First-principles data

According to PBE, Pd3Ag3Sn2 (space group #25) has a cell volume per atom of 18 A^3/atom.
According to r2SCAN, Pb2ScNbO6 (space group #123) has a cell volume per atom of 13 A^3/atom.
According to r2SCAN, rock salt RbI (under 1 GPa pressure) has a cell volume per atom of 47 A^3/atom. When RbI (Fm-3m) at ambient pressure is measured, the volume is 49.47 Å³/atom (diffraction).
At the PBEsol level, NaAgH2O2 (space group #28) shows a cell volume per atom of 10 A^3/atom.
At the PBE level, wurtzite AlP (space group #186) ([1-100] axis strained uniaxially by +3%) shows a cell volume per atom of 21 A^3/atom.
At the EAM (force field) level, 2H-Ag (biaxial ε∥ = +1.5%, (11-20) plane) shows a cell volume per atom of 17 A^3/atom. Measurements on unstrained Ag (P63/mmc) find a volume of 17.81 Å³/atom (diffraction).
At the MACE-MPA-0 (machine-learned potential) level, TaMoN2 (space group #164) shows a cell volume per atom of 11 A^3/atom.
According to PBEsol, LiFe6Ge4 (space group #166) (biaxial ε∥ = +0.75%, (0001) plane) has a cell volume per atom of 12 A^3/atom. Experimentally, unstrained LiFe6Ge4 (R-3m) has a volume of 13.13 Å³/atom (diffraction).
At the LDA level, rutile GeO2 (space group P42/mnm) (-0.8% biaxial strain in the (001) plane) shows a cell volume per atom of 9 A^3/atom. When unstrained GeO2 (P42/mnm) is measured, the volume is 9.22 Å³/atom (diffraction).
At the PBE+U level, Au2CrF6 (space group #136) shows a cell volume per atom of 15 A^3/atom.
At the r2SCAN level, Ti5CoAl10 (space group #99) shows a cell volume per atom of 15 A^3/atom.
According to r2SCAN, HfTiIr2Si4 (space group #6) ([010] axis strained uniaxially by -1%) has a cell volume per atom of 15 A^3/atom.